First-principles data

Crystal & Space group & Case & Method & Remark & Result & lab value \\
\hline
rhombohedral MgZnTi2O6 (magnesium zinc titanium oxide) & R3, no. 146 & - & MACE-MPA-0 (machine-learned potential) & - & volume 10.6 Å³/atom & - \\
orthorhombic Fe-Ni compound Fe4Ni & Fmmm, no. 69 & - & MACE-MPA-0 (machine-learned potential) & - & formation energy 0.01 eV/atom & - \\
orthorhombic HfWTi2O8 (hafnium tungsten titanium oxide) & Pmmm, no. 47 & +2.4% biaxial strain in the (001) plane & DFT (PBEsol) & doubtful & density of states within about 0.4 eV of the Fermi level 0.457 states/eV per atom; spin polarisation near the Fermi level 32.45 %; largest spin moment on one atom 0.422 μB & - \\
trigonal TaNbGe (tantalum niobium germanide) & P3m1, no. 156 & - & DFT (LDA) & - & volume 17.3 Å³/atom & - \\
monoclinic In6Se7 (indium selenide) & P21/m, no. 11 & at 1 GPa & rev-vdW-DF2 & - & calculated band gap 0.00 eV & In6Se7 (P21/m) at ambient pressure: band gap = 0.73 eV (300 K, microtransmittance) \\
tetragonal In4Sb3Bi & P-4m2, no. 115 & - & DFT (PBE) & - & formation energy -0.08 eV/atom & - \\
InAuO & Cmme & -1% biaxial strain in the (100) plane & DFT (PBEsol) & - & volume 19.6 Å³/atom & - \\
β-LiPb & - & - & PBE+D3(BJ) & - & bulk modulus 39 GPa & - \\
hexagonal ZrCl3 (zirconium chloride) & P63/mcm, no. 193 & -2% biaxial strain in the (11-20) plane & PBE+D3(BJ) & doubtful & density of states within about 0.2 eV of the Fermi level 0.371 states/eV per atom & - \\
orthorhombic Li2HgGeO4 & C2221, no. 20 & +3% uniaxial strain along [010], other dimensions held & HSE06@PBE & - & calculated band gap 2.95 eV & - \\
MnNiF4 & Cmmm & -1% biaxial strain in the (001) plane & DFT (PBEsol) & doubtful & electron effective mass 2.03 m_e & - \\
monoclinic TaVNb2S10 (tantalum vanadium niobium sulfide) & Cm, no. 8 & - & PET-OMAD-S (machine-learned potential) & - & volume 23.0 Å³/atom & - \\
tetragonal Bi2TiAlO6 (bismuth titanium aluminum oxide) & I4/m, no. 87 & - & DFT (LDA) & - & volume 11.1 Å³/atom & - \\
ThAu2Al2 & P4/nmm & -1.5% biaxial strain in the (110) plane & DFT (r2SCAN) & - & density of states within about 0.2 eV of the Fermi level 0.368 states/eV per atom; energy relative to the unstrained cell 5.697 meV/atom; mean in-plane stress, positive in tension -2.974 GPa & - \\
wurtzite CdTe & P63mc, no. 186 & +0.8% biaxial strain in the (0001) plane & WC & - & energy relative to the unstrained cell 1.014 meV/atom; mean in-plane stress, positive in tension 0.564 GPa & - \\
orthorhombic Ta7TiC8 (tantalum titanium carbide) & Pmmm, no. 47 & +1.6% biaxial strain in the (001) plane, other dimensions held & DFT (PBE) & - & density of states within about 0.4 eV of the Fermi level 0.324 states/eV per atom; energy relative to the unstrained cell 12.91 meV/atom; mean in-plane stress, positive in tension 11.46 GPa & - \\